| Formula | Space group | Theory | Volume [Å³/atom] | experiment |
|---|---|---|---|---|
| WAl$_{4}$ | Cm, monoclinic | PET-OMat (a learned potential that was trained on PBE), at its own relaxed structure and not DFT's | 16.1 | - |
| FeB-type ThSi | - | RPBE | 24.7 | volume 24.08 Å³/atom (diffraction) |